DFT results

compound & symmetry & method & K0 [GPa] & lab value \\
\hline
SrCeCu2O4 & No. 10 & r²SCAN+U & 100 & - \\
InSb2O6 & No. 136 & GGA-PBEsol & 174 & - \\
Li2HoYMg2W2N8 & No. 1 & r²SCAN & 82 & - \\
V4O5 & No. 87 & r²SCAN & 191 & - \\
CdSnI6 & No. 146 & r²SCAN+rVV10 & 14 & - \\
Na2MgSn & No. 194 & r²SCAN+rVV10 & 27 & - \\
sodium aurate & No. 12 & r²SCAN & 71 & - \\
VO2(B) & C2/m & r²SCAN & 171 & VO2 (C2/m): bulk modulus 129.1 GPa (nanostructure, X-ray diffraction in a diamond anvil cell) \\